DFT results

1. hexagonal ZrAu2Al (P63/mmc, No. 194): EAM (force field) mean atomic volume 20.2 Å³ per atom
2. triclinic Cu2CdSnS4 (P1, No. 1): PBEsol mean atomic volume 20.9 Å³ per atom
3. monoclinic La4Pt2Pd2As3P (Cm, No. 8), atomic ordering with Cm symmetry: SevenNet-l3i5 (machine-learned potential) mean atomic volume 22.4 Å³ per atom
4. orthorhombic Nb2CoAl3 (Cmmm, No. 65): SOGGA11 mean atomic volume 15.4 Å³ per atom
5. Pb4CdSe2Te3 (R3m): r2SCAN mean atomic volume 31.2 Å³ per atom
6. SrAuAs (P-6m2): LDA mean atomic volume 23.5 Å³ per atom
7. CH7N7O4 (Pc), at 1 GPa: rVV10 mean atomic volume 8.6 Å³ per atom [experiment: CH7N7O4 (Pc) at ambient pressure: volume 9.59 Å³/atom (293 K, diffraction)]
8. orthorhombic La3Rh2CdGa2 (Amm2, No. 38): r2SCAN mean atomic volume 24.0 Å³ per atom
9. AuVS2 (R-3m): r2SCAN mean atomic volume 17.1 Å³ per atom [experiment: AuVS2 (P63/mmc): volume 16.49 Å³/atom (diffraction)]
10. hexagonal CaGa2Bi2 (P63/mmc, No. 194): LDA mean atomic volume 28.6 Å³ per atom
11. SrHOBr (P63mc): HSE06 mean atomic volume 20.4 Å³ per atom
12. Fe14CoCd (Cmmm), -1.2% biaxial strain in the (001) plane: PET-OMat-S (machine-learned potential) mean atomic volume 11.9 Å³ per atom
13. PdGeS4 (P2/m): r2SCAN+D3(BJ) mean atomic volume 19.5 Å³ per atom
14. trigonal BiSF (P3m1, No. 156): PET-MAD-S 1.6+D3(BJ) (machine-learned potential) mean atomic volume 20.4 Å³ per atom
15. monoclinic Na2Li4Ac2BiSb3 (Cm, No. 8): HSE06 mean atomic volume 26.1 Å³ per atom
16. monoclinic HfTa2W8 (C2/m, No. 12), [001] axis strained uniaxially by +0.75%: HSE06 mean atomic volume 16.6 Å³ per atom